Compound & Symmetry & System & Theory & Optical permittivity ε$_{opt}$ & measured \\
\hline
trigonal Ba$_{3}$NiTa$_{2}$O$_{9}$ (barium nickel tantalum oxide) & P-3m1 & - & PBE+D3 & 5.38 & - \\
monoclinic BaGa$_{2}$Ge$_{2}$O$_{8}$ & P2$_{1}$/c & - & PBEsol & 3.11 & - \\
cubic ZrTe$_{3}$O$_{8}$ & Ia-3 & - & PBE+D3 & 4.98 & - \\
rock-salt LiCl & - & - & r2SCAN & 2.82 & electronic permittivity 2.7 (rocksalt, long-wavelength electronic) \\
orthorhombic Sr(N$_{3}$)$_{2}$ & Fddd & - & r2SCAN & 2.83 & - \\
scheelite-type CaWO$_{4}$ & - & structure relaxed with r2SCAN+rVV10 & r2SCAN & 3.65 & electronic permittivity 3.65 (scheelite, in the basal plane) \\
Sr(NO3)2 & Pa-3 & - & PBEsol & 2.61 & electronic permittivity 2.46 \\
orthorhombic BaHo$_{2}$ZnO$_{5}$ (barium holmium zinc oxide) & Pnma & - & HSE06+D3 & 3.99 & - \\
α-Al$_{2}$O$_{3}$ & - & r2SCAN-optimized structure & r²SCAN with independent particles and G0W0's gap & 2.75 & electronic permittivity 3.1 (single crystal, 300 K) \\
strontiofluorite (SrF$_{2}$) & - & r2SCAN-optimized structure & r²SCAN with independent particles and r²SCAN's gap & 2.23 & electronic permittivity 2.07 (on a single crystal) \\
Dy3Ga5O12 & Ia-3d & - & r²SCAN+D3 & 3.85 & - \\
hexagonal Be$_{3}$Al$_{2}$Si$_{6}$O$_{18}$ & P6/mcc & - & B3LYP & 2.38 & - \\